DFT results

CuBC4N4 (P-43m) (biaxially strained by -1.6% in the (001) plane) was studied in HSE06, where its calculated band gap E_g equals 4.80 eV.
Experiment gives Sb2Se3 (Pnma) a highest zone-centre phonon of 213 cm⁻¹ (at 300 K, by Raman spectroscopy, on a single crystal). orthorhombic Sb2Se3 (biaxially strained by -1% in the (010) plane) was studied in rVV10 (remark: without LO-TO splitting), where its maximum zone-center phonon frequency (no LO-TO splitting) equals 204 1/cm.
V3Ag2 (Fmmm) was studied in r²SCAN+SOC, where its calculated band gap E_g equals 0.00 eV.
Within optB88-vdW, LiZnH3 (R-3c) is found to have a mean atomic volume of 9.9 Å³/atom.
Within SOGGA11-X, CdHg2Te3 (Cmc21) is found to have a calculated lowest direct band-gap energy E_dir of 1.973 eV.
HfSi3C4 (Amm2) was studied in HSE06, where its calculated band gap E_g equals 1.94 eV.
Within HSE06, Ga3PSb2 (P3m1) is found to have a mean atomic volume of 26.0 Å³/atom.
YAuCuSi2 (I-4m2) was studied in r²SCAN, where its out-of-plane (c-axis) ρλ product equals 19.98 10⁻¹⁶ Ω m².
Be2Ge2P3Sb (C2) was studied in r²SCAN+rVV10+SOC, where its electron effective mass m* equals 0.34 m_0.
Within HSE06, Ti2ZnAl3 (R-3m) is found to have a ΔE_f of -0.36 eV/atom.
Within r²SCAN, Y2RuNiZn (Imm2) (under biaxial strain of +2% in the (001) plane, other dimensions fixed) is found to have a minimum optical phonon frequency ω_min at the Γ point (imaginary modes negative) of 84.58 1/cm.
Within LDA, YTa2Ge2 (I4/mmm) is found to have a mean atomic volume of 18.7 Å³/atom.